First-principles data

HSE06@PBE gives monoclinic AlB$_{2}$N$_{3}$ [Cm, monoclinic] (under an applied pressure of 3 GPa) a computed direct band gap of 4.791 eV.
PBE gives zinc-blende Si$_{0.5}$Ge$_{0.5}$ (remark: without LO-TO splitting) a highest optical phonon frequency at Γ of 395 cm-1. Measurements on Si0.5Ge0.5 (diamond-type random alloy, Fd-3m) find a highest zone-centre phonon of 490 cm⁻¹ (film, 300 K, Raman scattering).
PBE gives tetragonal barium lead tin oxide BaPbSn$_{2}$O$_{6}$ [P4/mmm, tetragonal] (-1.6% isotropic strain within the (001) plane) an average in-plane stress (tensile positive) of -4.912 GPa.
r2SCAN predicts that trigonal ordered Hf$_{1.5}$Ti$_{0.5}$AlC [P$\bar{3}$m1, trigonal] (P$\bar{3}$m1 atomic arrangement with 0% mixed pairs) has a near-Fermi-level density of states (DOS, window half-width ≈ 0.4 eV) of 0.315 states/eV per atom and an energy relative to the P3m1 ordering of 1.387 meV per atom.